First-principles data

1. orthorhombic CoGa2 (#70): r2SCAN+rVV10 B_0 142 GPa
2. orthorhombic LiMoO2 (#36): r2SCAN+U modulus of rigidity 34 GPa, Young's modulus of elasticity 93 GPa
3. orthorhombic Li6AcSb3 (#71): G0W0 with spin-orbit coupling calculated band-gap energy 1.20 eV
4. tetragonal Ti2MnRu3Si2 (#115): r²SCAN total magnetic moment per atom 0.12 μB/atom
5. orthorhombic CaLaAg3(010) surface (#63): RPBE H adsorption energy (RPBE) -0.25 eV, CO adsorption energy (RPBE) -0.40 eV, RPBE adsorption energy of H relative to that of CO 0.16 eV
6. rhombohedral diboron triselenide(0001) surface (#155): r²SCAN ionization potential 6.23 eV
7. tetragonal Ca8AuB5N10 (#123): HSE06 calculated direct gap E_g^dir 2.90 eV, bandgap calculated with spin–orbit coupling (SOC) 2.17 eV
8. PdCrO4 (Pmn21): r²SCAN (remark: the magnetic order is undecided) maximum atomic magnetic moment μ_max 1.77 Bohr magnetons, magnetisation μ_0M 0.00 T, magnitude of the spin polarization at the Fermi level 0.00 %, E(lowest non-FM order) − E(FM) -1.3 meV per magnetic atom
9. Ni11Ge3Se2 (I4/mmm), (001) surface: r2SCAN+rVV10 surface formation energy 0.25 J m⁻²
10. Sr16CuHf7O32 (P2/m): PBE0 V/N 14.9 A^3/atom
11. Na5SrGeSb5(PO4)12 (P2/m), face: (0 0 1): r2SCAN, with faces that a learned potential relaxed and DFT didn't nanoparticle formation energy ΔE_f at a size of 5 nm, using slab models relaxed only with a machine-learned interatomic potential -2.087 eV/atom
12. cubic Sc4Pt12Be (#229): r²SCAN B_0 209 GPa
13. tetragonal Ba7B30 (#123): r2SCAN+rVV10 area-weighted mean surface energy from the Wulff construction 0.81 J m⁻², percentage of total facet area from the dominant form in the equilibrium morphology 72 %, Wulff shape flatness 4.93, elongation of the equilibrium crystal shape 1, equilibrium crystal shape (ECS) sphericity Ψ 0.62, formation energy E_f of 5 nm NPs -0.323 eV/atom
14. orthorhombic yttrium oxytelluride (#38): r²SCAN modulus of rigidity 25 GPa, Young's modulus of elasticity 69 GPa
15. trigonal RbLiMg2I6 (#162): HSE06 calculated direct gap E_g^dir 4.60 eV
16. rhombohedral bismuth orthoborate(10-10) surface (#148): r²SCAN surface formation energy 0.18 J m⁻²
17. tetragonal Ba3HfO5 (#130): r²SCAN modulus of rigidity 27 GPa, Young's modulus of elasticity 65 GPa
18. tetragonal Ti4MoN5 (#87): r²SCAN V/N 9.6 A^3/atom
19. orthorhombic tungstic oxide (#31): r²SCAN V/N 15.1 A^3/atom; vs experimental value: WO3 (P21/c): volume 13.24 Å³/atom (diffraction)
20. triclinic SnNbS3 (#2): r2SCAN+rVV10 formation enthalpy -0.92 eV/atom
21. orthorhombic dysprosium orthogallate (#70): r²SCAN (remark: 4f levels left out) calculated band-gap energy 3.68 eV
22. orthorhombic NaMnFeO4 (#59): r²SCAN D_calc 4.01 g/cm^3, energy relative to the most stable decomposition products 35 meV/atom, cohesive energy per atom 4.79 eV/atom
23. hexagonal CsSc2Zr4N7 (#187): r2SCAN+rVV10 total magnetic moment per atom 0.00 μB/atom
24. orthorhombic HfTaB4 (#63): r²SCAN formation enthalpy -0.89 eV/atom
25. monoclinic BaLa3Cu20Au4 (#6): PBEsol modulus of rigidity 30 GPa, Young's modulus of elasticity 83 GPa
26. monoclinic Na4Al3Ge3O12(NO2) (#9), ISPIN = 1: r²SCAN formation enthalpy -2.20 eV/atom
27. cubic Ti3PtN (#221): r²SCAN total magnetic moment per atom 0.00 μB/atom
28. orthorhombic SrCd2As2 (#62): r2SCAN+rVV10 formation enthalpy -0.68 eV/atom
29. monoclinic PbGaF7 (#12): r2SCAN+rVV10 average electron effective mass 0.62 m_0
30. VPd3 (Pm-3m): r²SCAN B_0 185 GPa; vs experimental value: VPd3 (I4/mmm): bulk modulus 180.3 GPa (ultrasonic sound velocities at 10 MHz)
31. monoclinic TlGaO2(OH)2 (#14): HSE06+D3 calculated direct gap E_g^dir 2.77 eV, bandgap calculated with spin–orbit coupling (SOC) 2.77 eV, D_calc 7.37 g/cm^3, energy relative to the most stable decomposition products 30 meV/atom
32. monoclinic La5Y3O12 (#6), V_O: the study of a defect (r2SCAN, against HSE06's band edges) oxygen vacancy formation energy (oxygen-poor limit, E_F at midgap) -2.09 eV